DFT results

When Vac_N^{0} (next to 2 Al, 3 In and 1 Sc) in ordered Sc0.5In0.375Al0.125N (Pm) (32-atom cell) is calculated with DFT (r2SCAN), the mean outward relaxation of the nearest neighbours around the defect is 0.046 angstrom and the max. displacement of host atoms is 0.177 angstrom.
We ran DFT (r2SCAN) on AcLaTl2Te2Se2 (P2/m) and found that its formation energy is -1.48 eV per atom.
When Pt_Te^{0} (site 1 of 2) in ordered PtS0.25Se1.25Te0.5 (P1) (24-atom cell) is calculated with DFT (r2SCAN), the electronic density of states near the Fermi level (within about 0.4 eV) is 0.219 states/eV per atom.
When LuSc3C3 (Cc) is calculated with DFT (r2SCAN), the computed band-gap energy is 0.61 eV.
We ran PET-OMat-S+D3(BJ) (machine-learned potential) on Hf2IrRhAs2 (P-4m2) and found that its bulk elastic modulus is 162 GPa.
When C_N in Ga6NP2As3 (Pm) (1 in 4) is calculated with r²SCAN+rVV10, the substitutional energy is 1.65 eV.
We ran r²SCAN+D3(BJ) on the α-cristobalite GeO2(001) surface (P41212) (9.0 Å film) and found that its IP is 8.34 eV.
We ran DFT (PBEsol) on the Ir3Ni7(100) surface (C2/m) (12.6 Å film) and found that its work function Φ is 4.83 eV.
When N_O (6-fold site) in Rb2LaNb2O7Cl (P4/mmm) (14.3% N) is calculated with AM05 (remark: doubtful: differences from other cells or methods may come from unequal k-meshes, smearings or other settings), the largest atomic spin magnetic moment is 0.556 Bohr magnetons.
When ordered In0.8Ga0.2As0.6Sb0.4 (Cm) is calculated with BLYP, the computed electronic gap between occupied and empty levels is 0.000 eV.
We ran hybrid DFT (HSE06) on the CaZnP(110) surface (C2/m) (14.9 Å film) (remark: doubtful: it includes the strain energy of another functional's geometry) and found that its E_surf is 1.13 J m-2.
When P_Se (site 5 of 6) in ordered Mg0.5Cd0.5Se (P3m1) (1 in 24) is calculated with DFT (r2SCAN), the total spin magnetic moment of the cell is 1 Bohr magnetons and the largest atomic spin magnetic moment is 0.454 Bohr magnetons.
We ran DFT (PBEsol) on Cs2PtCl2Br2 (Pmm2) (remark: doubtful) and found that its m_e* is 0.96 m0.
We ran hybrid DFT (HSE06) on the ScAu2Si(001) surface (Cmcm) (10.4 Å film) and found that its work function Φ is 4.85 eV.
When the ordered InP0.25As0.75(100) surface (Pmn21) (6.4 Å film) is calculated with DFT (PBEsol), the IP is 4.98 eV.
We ran PET-OMat-S (machine-learned potential) on Fe9Al8In4 (P1) and found that its polycrystalline shear modulus in the Voigt-Reuss-Hill approximation is 58.88 GPa, its VRH Young's modulus is 150.5 GPa, its maximum phonon frequency at Γ (simulation cell) is 398.6 cm⁻¹, its mixing enthalpy with respect to C2/m Fe3Al4 and C2/m Fe3In4 is 40.61 meV atom⁻¹, its Poisson's ratio from the Hill-averaged bulk and shear moduli is 0.278 and its polycrystalline longitudinal elastic wave velocity v_l is 5.537 km/s.
As measured, TiTe2 (1T-CdI2 type, P-3m1) has a work function of 5.5 eV ((001) face, very-low-energy electron diffraction). When a freestanding sheet of TiTe2 (R-3m) (1 layer) is calculated with HSE06+D3(BJ) (remark: doubtful), the work function Φ is 4.75 eV.
When Vac_Pb^{0} (site 1 of 2) in Pb2CdSSe2 (Imm2) (30-atom cell, from the pure elements) is calculated with r²SCAN+rVV10, the formation enthalpy is 2.31 eV.
When the ZnMoF6(11-20) surface (R-3) (7.8 Å film) is calculated with HSE12s (remark: doubtful: the result may owe much to the strain of another method's geometry), the computed band-gap energy is 0.18 eV.
We ran DFT (r2SCAN) on the ErAg2In(110) surface (Fm-3m) (9.7 Å film) and found that its net magnetization is 0.71 Bohr magnetons per atom.
When a (10-10)-oriented film of Mg5Bi (about 8 Å thick ({11-20} on the underlying hexagonal axes), with In for the outermost Mg) is calculated with HSEsol, the work function Φ is 3.88 eV.
We ran DFT (PBEsol) on H_O (site 4 of 8) in SiO2 (C2/m) (1 in 24) and found that its substitutional energy is 6.65 eV.
We ran DFT (PBEsol) on the UPtSn(10-10) surface (P-62m) (6.3 Å film) (remark: doubtful: the result may have an error that comes from the set-up or the analysis) and found that its largest atomic spin magnetic moment is 2.360 Bohr magnetons.
We ran hybrid DFT (HSE06) on a neutral Ti vacancy (next to 2 C and 4 O) in Ti4CO5 (P-1) (30-atom cell) and found that its electronic density of states near the Fermi level (within about 0.4 eV) is 0.172 states/eV per atom.